Simulation summary

compound; symmetry; system; theory; volume [Å³/atom]; lab value
Ge₂O₆Ti; C222; -; AM05; 17.7; -
Ga₃InSSe₃; P3m1; external pressure of 4.5 GPa; rev-vdW-DF2; 22.6; -
CdSe₂Zn; R3m; -; LDA; 24.6; -
InN; -; -; r2SCAN+D3(BJ); 15.5; volume 15.39 Å³/atom (diffraction)
NbMo2N3; P-6m2; +1% biaxial strain in the (10-10) plane; PBEsol; 10.2; -
NaAs; P4/mmm; -; PBE; 20.6; -
AsCdGeP; R3m; -; PBE; 25.5; -
Cs₄Se₄Ti; P4̄3m; -; r2SCAN; 41.3; -